Simulation summary

When IrSeI(100) surface [F-43m, #216] is calculated with HSE06, with the vacuum from r2SCAN+rVV10, the IP (HSE06) is 6.00 eV and the HSE06 electron affinity of the most stable surface is 3.94 eV.
We ran DFT (r2SCAN) on potassium yttrium sulfide (KYS2) [R-3m, #166] and found that its magnetization M is 0.0 μB per atom.
We ran hybrid DFT (HSE06) on thorium nitride iodide [P4/nmm, #129] and found that its calculated electronic band gap is 3.7 eV.
When cesium lanthanum sulfide (CsLaS2) [R-3m, #166] is calculated with r2SCAN+rVV10, the formation energy from the elements is -2.2 eV per atom.
We ran hybrid DFT (HSE06) on LiTm2AsS2 [P-3m1, #164] and found that its V/N is 21 Å3/atom.
We ran r2SCAN+rVV10, against HSE06's band edges on an interstitial H atom in potassium iodate [P2_13, #198] and found that its depth of the hydrogen interstitial donor level below the conduction band edge is 2.10 eV, its defect acceptor level above the valence band edge is 4.13 eV and its ionization energy of the deepest defect level, measured from the nearer band edge is 2.10 eV.
We ran DFT (r2SCAN) on CuCdI3 [P-31m] and found that its r2SCAN high-frequency relative permittivity is 5.28.
We ran DFT (r2SCAN) on L21 Rh2MnPb and found that its highest magnetic moment on any atom is 4.08 Bohr magnetons, its saturation magnetisation μ_0M_s is 0.91 T and its modulus of the electron spin polarization P(EF) is 58 %. Experimentally, Rh2MnPb (Fm-3m) has a saturation moment per atom of 1.03 μB (saturation magnetisation).
We ran r2SCAN+rVV10 on silver gallium tin sulfide (AgGaSnS4) [I-4, #82] and found that its theoretical density is 4.31 g/cc, its energy above the lowest-energy combination of other phases is 37 meV per atom and its crystal binding energy relative to isolated atoms is 3.68 eV per atom.
When a (001)-oriented surface of barium lanthanum rhodium silicide (BaLa2Rh3Si3) [Pmmn, #59] is calculated with r2SCAN+rVV10, the surface energy γ is 0.4 J m-2.
We ran r2SCAN+rVV10 on ZrPSe [I4/mmm, #139] and found that its formation energy from the elements is -1.2 eV per atom.
We ran PBEsol on Si: silicon with 1 Al added and 3 Si removed, in charge state +1, structure 1121c9 and found that its total energy change from the initial state is -0.53 eV.